Computed values

The (011) facet of dimorphite (tetraarsenic trisulfide) was studied in r2SCAN+rVV10 (remark: perhaps lowered by a distortion), where its surface formation energy equals 0.16 J m⁻².
Within HSE06+D3, Pd8GeSe15O40 (#1) is found to have a theoretical band gap of 2.73 eV.
Sc5Hf (#189) (non-spin-polarized) was studied in r²SCAN, where its E_form equals 0.05 eV per atom.
Within r2SCAN+U+rVV10, LiNi3O4 (#12) is found to have a mass density of 5.87 g/cm^3 and a formation energy ΔEcp relative to the most competing phases of 10 meV per atom.
NdBi (neodymium bismuthide) (#225) (ion: Bi, by: vacancy, directions: 1) was studied in r2SCAN+rVV10 (on a learned potential's structures, which DFT didn't relax again where its forces were small, with any size correction from that potential's own relaxations), where its migration energy for vacancy-mediated Bi diffusion along the most favorable pathway equals 2.73 eV.
A dilute Mn solute in Ta4SiC2 (Cmcm) was studied in r²SCAN, where its solution enthalpy ΔH_sol of manganese equals -0.06 eV, its Mn dissolution enthalpy under solute-saturated conditions equals 0.53 eV and its change in supercell volume due to one Mn atom equals -3.4 Å³.
Within r²SCAN, La4Mg3In (#166) is found to have a magnetization M of 0.00 μB per atom.
Within r²SCAN, bcc niobium(110) is found to have a r2SCAN molecular adsorption energy of H2O of -0.60 eV.
Within r2SCAN+rVV10, full-Heusler Ni2NbGa(211) (non-spin-polarized) is found to have a surface formation energy of 2.44 J m⁻².
Within r2SCAN+U+rVV10, hollandite-type manganese dioxide is found to have an elongation of the crystal's equilibrium form of 1.57, a particle flatness (Wulff model) of 1, a Wulff area ratio A_{hkl}/A_total for the dominant form of 38 %, a weighted surface energy γ̄ (Wulff shape) of 1.34 J m⁻², a formation energy of a 5-nanometer particle of -1.696 eV per atom and a Wulff shape sphericity Ψ of 0.91.
LaV3O9 (#11) was studied in HSE06, where its theoretical Eg^dir equals 4.22 eV and its theoretical band gap with SOC equals 4.20 eV.
BaLu2O4 (#62) was studied in G0W0 from r2SCAN, where its theoretical G₀W₀ quasiparticle band gap equals 5.38 eV.
Within r2SCAN+rVV10, Cu15Mg8Ge8MoTe32 (#82) is found to have a shear modulus of 19 GPa and an elastic modulus of 51 GPa.
Within PBEsol, C14 Mo2Co3Si is found to have a mass density of 9.38 g/cm^3, a formation energy ΔEcp relative to the most competing phases of -37 meV per atom and a DOS at EF of 1.19 per eV per atom.
CrP3O9 (chromium metaphosphate) (#9) was studied in r2SCAN+U+rVV10, where its mass density equals 3.09 g/cm^3 and its formation energy ΔEcp relative to the most competing phases equals -34 meV per atom.
Within rev-vdW-DF2, CrICl2 (C2/m) is found to have a volume per atom of 26.1 Å³/atom.
Within r²SCAN, ZrPd6Bi (#123) is found to have an E_form of -0.53 eV per atom.
Within HSE06, ErPSe4 (#2) (remark: 4f levels left out) is found to have a theoretical band gap of 2.01 eV.
The (110) surface of Ti2Ta3B6 (Amm2) was studied in r²SCAN, where its workfunction equals 4.25 eV.
Within r2SCAN+U, orthorhombic gallium ferrite is found to have a magnetization M of 0.00 μB per atom. When it is measured, the saturation moment per atom is 0.09 μB (orthorhombic Pc2_1n, ceramic, 5 K, vibrating sample magnetometry).
Cd4TeS3 (P-43m) was studied in r2SCAN+rVV10, where its elongation of the crystal's equilibrium form equals 1, its particle flatness (Wulff model) equals 1, its Wulff area ratio A_{hkl}/A_total for the dominant form equals 96 %, its weighted surface energy γ̄ (Wulff shape) equals 0.48 J m⁻², its formation energy of a 5-nanometer particle equals -0.585 eV per atom and its Wulff shape sphericity Ψ equals 0.916.
Within r²SCAN, AcSn5 (#191) is found to have a mass density of 7.83 g/cm^3, a formation energy ΔEcp relative to the most competing phases of 75 meV per atom, an atomization energy per atom of 3.56 eV per atom and a DOS at EF of 0.45 per eV per atom.
MgZn2Se3(010) (#44) was studied in the study of adsorption in HSE06+D4 (starting from r2SCAN+rVV10's structures), where its adsorption energy of oxygen from HSE06 with the D4 dispersion correction equals 1.96 eV, its adsorption energy of sulfur from HSE06 with the D4 dispersion correction equals 0.72 eV and its HSE06-D4 adsorption energy of O relative to that of S equals 1.239 eV.
Within r2SCAN+rVV10, Ag16AuSn7Te8S16(100) (#8) is found to have a surface formation energy of 0.37 J m⁻².
Within r²SCAN, Zr2CuAl5 (#55) is found to have a square root of the Fermi-surface average of v_F² of 7.80 10⁵ m/s, a plasma frequency ωp along a of 4.83 eV, a plasma frequency ωp along b of 4.78 eV and a c-axis plasma frequency of 4.86 eV.
Mg3TeO6 (R-3) was studied in HSE06, where its theoretical band gap equals 5.23 eV.
Cr2NbO8 (#12) was studied in r2SCAN+rVV10, where its E_exfol equals 24.2 meV Å⁻² and its exfoliation energy per unit area without the van der Waals term equals 9.49 meV Å⁻².
Within r2SCAN with the RPA's correction, a neutral vacant N site (Va(N)) in Ti7NbN8 (#225) is found to have a V_N formation energy (RPA-corrected) of 2.61 eV.
Ta2Ru3Sn2 (#160) was studied in r²SCAN, where its E_form equals -0.39 eV per atom.
Within r2SCAN+rVV10, In2O(PO4) (#2) is found to have a volume per atom of 12.3 Å³/atom. When it is measured, the volume is 12.28 Å³/atom (diffraction).
Sc2Mn3RhSi4 (#115) was studied in r²SCAN, where its theoretical band gap equals 0.00 eV.
Within r²SCAN, YTiSbO6 (#149) is found to have a shear modulus of 75 GPa and an elastic modulus of 195 GPa.